With WC, we obtain for the (100) face of ordered Hf0.5Ti0.5O2 (C2/m) (5.0 Å thick film) a theoretical minimum direct band gap of 2.388 eV.
With r2SCAN, we obtain for Sb incorporated on the Si sublattice (Sb_Si) in LaAu2Si2 (I4/mmm) (-1% (001) epitaxial strain, dopant fraction 1/10) a D(E) averaged from about 0.4 eV below to about 0.4 eV above E_F of 0.225 states/eV per atom.
With LDA, we obtain for a 2D sheet of PdTa2S3Se3 (Cm) (layer number N = 1) (remark: doubtful) a WF of 5.7 eV.
With PBEsol, we obtain for the (110) face of zinc blende mercury selenide (F-43m) (13.0 Å thick film) an electron affinity (EA) of 5.0 eV.
With rev-vdW-DF2, we obtain for WMoO6 (Pmn21) an effective mass of electrons of 0.76 mₑ.
With MS2, we obtain for Cu substituting for Li in AuLiGa (F-43m) (25% Cu) a D(E) averaged from about 0.4 eV below to about 0.4 eV above E_F of 0.402 states/eV per atom.
With PBEsol, we obtain for SrGaGeH (P3m1) a cell length a of 4.198 Å, a cell parameter along the c axis of 4.864 Å, a calculated density of 5.168 g/cm^3 and a mean separation ⟨d⟩ between strontium and its 3 closest neighbors of 2.457 Å.
Calculations on ordered Hf0.5Zr0.5H2 (C2/m) with r2SCAN yield a D(E) averaged from about 0.4 eV below to about 0.4 eV above E_F of 0.198 states/eV per atom.
Calculations on B20 CoSi (P213) with B3LYP yield a theoretical energy separation between the highest filled and lowest empty states of 0.000 eV.
With PBEsol, we obtain for a neutral missing Be atom (v_Be) in BeSe (beryllium selenide) (P63mc) ((0001)-oriented, in-plane biaxial strain of -3%, supercell size 36 atoms) an avg. 1NN radial relaxation around the defect (+ outward, − inward) of -0.065 Å and a maximum change in position of a host atom of 0.110 Å.
Calculations on PtTe2 (platinum ditelluride) (P-3m1) with MACE-MPA-0 (machine-learned potential) yield a cell volume per atom of 26 Å3/atom. As measured, it has a volume of 24.43 Å³/atom (diffraction).
Calculations on In3P2As (Imm2) with PBE+D3(BJ) (remark: doubtful: it includes the strain energy of another functional's geometry) yield an E_f of -0.2 eV/atom.